HgP₂ [#194], (0001)-plane biaxial strain: +3%, cell clamped out of plane; HSE06+D3; calculated smallest direct gap 1.001 eV; mean in-plane stress, positive in tension 3.638 GPa
Ga₇AlTe₃Se₅ [#156], (0001) biaxial strain, ε = +0.75%; TASK; calculated smallest direct gap 1.594 eV
scheelite scandium orthovanadate, (001) biaxial strain, ε = +1%; DFT-HSE06; calculated smallest direct gap 4.056 eV; energy relative to the unstrained cell 2.034 meV/atom; mean in-plane stress, positive in tension 3.266 GPa [measured: unstrained ScVO4 (I41/amd): optical gap = 3.49 eV (77 K, lowest band of the luminescence excitation spectrum)]
CIN [P4/nmm]; HSE06+D3; calculated smallest direct gap 5.745 eV